Computed values

N on a lattice site in C (Fd-3m, No. 227) (3.12% N substitution) was studied in GGA-PBEsol, where its a-axis lattice constant equals 3.560 Å, its mean dopant-site bond length (CN = 4) equals 1.588 Å and its atomic volume change ΔΩ/Ω0 equals 0.508 %. As measured, CaAg (Cmcm) has a = 4.058, b = 11.457, c = 4.654 Å (diffraction, on the paper's own axes). Within GGA-PBE, CaAg (Cmcm) is found to have an a-axis lattice constant of 4.117 Å, a b of 11.36 Å and a cell parameter along the c axis of 4.687 Å. Within r²SCAN, In2GaTe2Se (P3m1, No. 156) is found to have an a-axis lattice constant of 4.266 Å and a cell parameter along the c axis of 10.37 Å. Within r²SCAN, Y6ScGaN8 (C2/m, No. 12) is found to have an a-axis lattice constant of 22.03 Å, a b of 3.369 Å and a cell parameter along the c axis of 5.906 Å. Within GGA-PBEsol, a substitutional Cl impurity at the S site (site 2 of 3) in 6H-ZnS (P6_3mc, No. 186) (16.7% Cl substitution) is found to have an a-axis lattice constant of 3.785 Å, a cell parameter along the c axis of 19.50 Å, a mean dopant-site bond length (CN = 4) of 2.620 Å and an atomic volume change ΔΩ/Ω0 of 5.033 %. Ta2NbC3 (P-3m1, No. 164) was studied in GGA-PBE, where its a-axis lattice constant equals 3.166 Å, its cell parameter along the c axis equals 7.763 Å, its calculated density equals 12.09 g/cc, its mean nearest-neighbor separation equals 2.232 Å and its minimum nearest-neighbour distance equals 2.224 Å. Within GGA-PBEsol, a substitutional Ge impurity at the Al site in wurtzite AlAs (1 in every 18 substituted) is found to have an a-axis lattice constant of 4.023 Å, a cell parameter along the c axis of 6.567 Å, a mean dopant-site bond length (CN = 4) of 2.517 Å and an atomic volume change ΔΩ/Ω0 of 0.416 %. Within GGA-PBE, a (010) surface slab of TaWMo (thickness ≈ 14 Å, indices referred to the ordered cell) is found to have an a-axis lattice constant of 3.212 Å, a b of 4.588 Å, a mean nearest-neighbor separation of 2.721 Å and an out-of-plane distance between the outermost atoms of 11.21 Å. FeNiB2 (Amm2) was studied in GGA-PBEsol, where its a-axis lattice constant equals 2.990 Å, its b equals 2.853 Å, its cell parameter along the c axis equals 7.264 Å, its calculated density equals 7.297 g/cc, its mean nearest-neighbor separation equals 1.950 Å and its minimum nearest-neighbour distance equals 1.823 Å. Within r²SCAN, Li6CuAl (P-6m2, No. 187) (remark: doubtful) is found to have an a-axis lattice constant of 5.659 Å. CdZn6O7 (C2/m) was studied in GGA-PBE, where its a-axis lattice constant equals 10.29 Å, its b equals 3.097 Å and its cell parameter along the c axis equals 9.413 Å. Experiment gives GeO2 (phase not stated) a density of 4.25 g/cm³. α-PbO2-type GeO2 was studied in GGA-PBE, where its a-axis lattice constant equals 4.375 Å, its b equals 5.411 Å, its cell parameter along the c axis equals 4.840 Å, its calculated density equals 6.064 g/cc, its mean nearest-neighbor separation equals 1.899 Å and its minimum nearest-neighbour distance equals 1.899 Å. A substitutional Mg impurity at the La site in Ba2LaSbO6 (R-3, No. 148) (1 in every 4 substituted) was studied in GGA-PBEsol, where its a-axis lattice constant equals 6.036 Å, its cell parameter along the c axis equals 14.64 Å, its mean dopant-site bond length (CN = 6) equals 2.200 Å and its atomic volume change ΔΩ/Ω0 equals -3.137 %. Within GGA-PBEsol, a substitutional O impurity at the N site in ZrN (P-3m1, No. 164) (1 in every 18 substituted) is found to have an a-axis lattice constant of 3.158 Å, a cell parameter along the c axis of 5.672 Å, a mean dopant-site bond length (CN = 6) of 2.349 Å and an atomic volume change ΔΩ/Ω0 of -0.099 %. Experiment gives ZrOS (phase not stated) a density of 4.87 g/cm³. Within GGA-PBE, tetragonal ZrOS (P4/nmm) is found to have an a-axis lattice constant of 3.610 Å, a cell parameter along the c axis of 6.392 Å, a calculated density of 5.552 g/cc, a mean nearest-neighbor separation of 2.383 Å and a minimum nearest-neighbour distance of 2.199 Å. A substitutional Hg impurity at the Al site (site 2 of 2) in CdAl4O7 (C2/c, No. 15) (6.25% Hg substitution) was studied in r²SCAN, where its a-axis lattice constant equals 12.83 Å, its b equals 8.971 Å, its cell parameter along the c axis equals 5.405 Å, its mean dopant-site bond length (CN = 4) equals 2.179 Å and its atomic volume change ΔΩ/Ω0 equals 2.190 %.